Simulation summary

Task: estimate the DFT-PBEsol result for C6 Nb1 Zr5 (P-3m1) (in the unit cell of NbTi5C6).
Answer: theoretical energy gap 0.00 eV

Q: What does r²SCAN+D3(BJ) give for Br6 Cu2 Mo1 (R-3) ((0001) biaxial strain, ε∥ = +2.4%, ε⊥ = 0)?
A: The DOS within ~0.2 eV of EF is 0.618 states/eV per atom, the spin polarization ratio near the Fermi energy is 98.84 %, the max. atomic spin moment ms is 2.007 Bohr magnetons, the total energy per atom referenced to zero strain is 5.837 meV/atom and the average in-plane stress (σxx + σyy)/2 (tensile > 0) is 1.348 GPa.

Q: What does N12 give for tetragonal yttrium dicarbide (uniaxial [110] strain of -1%)?
A: The DOS within ~0.2 eV of EF is 0.256 states/eV per atom, the average band velocity magnitude at EF is 9.234 10⁵ m/s, the total energy per atom referenced to zero strain is 1.233 meV/atom and the applied uniaxial stress (σ > 0 for tension) is -2.155 GPa.

Task: estimate the DFT-PBEsol result for CdO (cadmium oxide) (P63mc).
Answer: mean atomic volume 16.1 Å3/atom
Experiment gives CdO (Fm-3m) a volume of 12.95 Å³/atom (diffraction).

Task: estimate the DFT-r2SCAN result for V2Zn5Fe (C222) (on the lattice of V2AlZn5).
Answer: lowest ω_opt(Γ) (< 0 if imaginary) 66.63 cm-1

Q: What does AM05 give for FeAl (iron monoaluminide) (Imma) (under an applied pressure of 6 GPa)?
A: The mean atomic volume is 11.2 Å3/atom.
Experiment gives FeAl (Pm-3m) at ambient pressure a volume of 12.32 Å³/atom (diffraction).

Q: What does AM05 give for ordered W0.375Mo0.625 (P4mm) (in the unit cell of Ta3Mo5) (remark: doubtful)?
A: The DOS within ~0.2 eV of EF is 0.531 states/eV per atom.

Task: estimate the DFT-PBEsol result for ordered Mg0.25Cd0.75Se0.5Te0.5 (Amm2).
Answer: lowest ω_opt(Γ) (< 0 if imaginary) 29.94 cm-1

Task: estimate the DFT-r2SCAN result for Ba2SH2 (P-3m1) (at 8 GPa).
Answer: static dielectric constant 8.8

Q: What does DFT-PBEsol give for B2S3 (boron sulfide) (Cmc21)?
A: The heat of formation is -0.42 eV per atom.
Experiment gives B2S3 (phase not stated) a formation enthalpy of -56.6 kcal/mol, or -0.491 eV/atom (298 K).

Q: What does HISS give for Zr2ZnAl3 (R-3m) (remark: without LO-TO splitting)?
A: The highest Γ-point phonon frequency is 473 cm-1.

Q: What does HISS give for KRbI2BrCl (P1)?
A: The highest zone-center phonon frequency of the computed cell is 206.2 cm-1 and the mixing energy relative to Rb2I2BrCl and K2I2BrCl in the Cm structure is 2.934 meV/atom.

Task: estimate the DFT-r2SCAN result for Ag2 Cl3 Cs1 (Immm) (in the unit cell of RbAg2Cl3).
Answer: average nearest-neighbor distance 2.733 angstrom and average of the 8 shortest interatomic distances from the Cs site 3.472 angstrom

Q: What does HISS+SOC give for double perovskite Ba2YSbO6 (Fm-3m)?
A: The mean atomic volume is 14.7 Å3/atom.

Task: estimate the DFT-r2SCAN result for ordered Hf0.5Zr0.5Si2C3 (Cm).
Answer: theoretical energy gap 0.67 eV

Task: estimate the PET-OMat-S+D3(BJ) (machine-learned potential) result for Ca2 Cd2 Te5 Zn1 (R3m).
Answer: mean atomic volume 36.4 Å3/atom

Task: estimate the DFT-r2SCAN result for Na2AuCuSe2 (C2/m).
Answer: average of the 9 shortest interatomic distances from the Na site 3.243 angstrom

Task: estimate the PET-OMat-S (machine-learned potential) result for Mn2 Ni1 Sr1 (R3m) (remark: not the ground state).
Answer: lowest ω_opt(Γ) (< 0 if imaginary) 72.76 cm-1

Q: What does DFT-HSE06 give for ordered Si0.5Ge0.125Sn0.375 (P2)?
A: The heat of formation is 0.14 eV per atom.

Task: estimate the r²SCAN+rVV10 result for Hf2ZrSe4Te2 (P3m1) (at 2 GPa).
Answer: DOS within ~0.2 eV of EF 0.168 states/eV per atom

Task: estimate the DFT-r2SCAN result for C2 Cu1 Na1 (P4/mmm).
Answer: mean atomic volume 17.0 Å3/atom

Task: estimate the DFT-r2SCAN result for Mg5 O6 Zn1 (P4/mmm) (under an applied pressure of 1.5 GPa).
Answer: mean κ_lat (T = 300 K) 24.46 W/m-K, in-plane (⊥ c) lattice thermal conductivity at 300 K 28.16 W/m-K, c-axis lattice thermal conductivity at 300 K 17.06 W/m-K and average lattice thermal conductivity of the isotopically pure crystal at 300 K 25.80 W/m-K

Task: estimate the r²SCAN+rVV10 result for Au1 Ba1 P1 Sr1 (F-43m).
Answer: mean atomic volume 28.1 Å3/atom

Q: What does DFT-r2SCAN give for Al3 Hf2 Ru1 (R-3m)?
A: The electrical resistivity at 300 K is 36.5 micro-ohm cm.

Task: estimate the DFT-HSE06 result for B19′ TiPd.
Answer: DOS within ~0.2 eV of EF 0.770 states/eV per atom and average band velocity magnitude at EF 3.865 10⁵ m/s

Task: estimate the DFT-PBEsol result for In1 Re1 (P6/mmm) (in the unit cell of MnIn) (remark: without LO-TO splitting).
Answer: highest Γ-point phonon frequency 265 cm-1

Task: estimate the PET-OMat-S+D3(BJ) (machine-learned potential) result for MgZn2Cl6 (C2/m).
Answer: compression modulus 26 GPa

Q: What does MS2 give for Li2TiF6 (P-31m)?
A: The mean atomic volume is 10.0 Å3/atom.
Experiment gives Li2TiF6 (P42/mnm) a volume of 10.64 Å³/atom (diffraction).

Q: What does rVV10 give for 2H-vanadium disulfide?
A: The mean atomic volume is 17.9 Å3/atom.

Q: What does DFT-PBEsol give for Al1 C1 Zr3 (Pm-3m) (in the unit cell of Ti3AlC)?
A: The DOS within ~0.2 eV of EF is 0.319 states/eV per atom.

Q: What does DFT (LDA) give for Ba1 Hg1 Rb1 Sb1 (F-43m) (in the unit cell of KBaHgSb)?
A: The theoretical energy gap is 0.65 eV.

Task: estimate the DFT-PBEsol result for CsRbNaAlH6 (F-43m) (-0.5% biaxial strain in the (001) plane).
Answer: lowest ω_opt(Γ) (< 0 if imaginary) 85.69 cm-1, average high-frequency dielectric constant 3.723, orientationally averaged refractive index in the long-wavelength limit 1.929 and optical birefringence (extraordinary minus ordinary) 0.003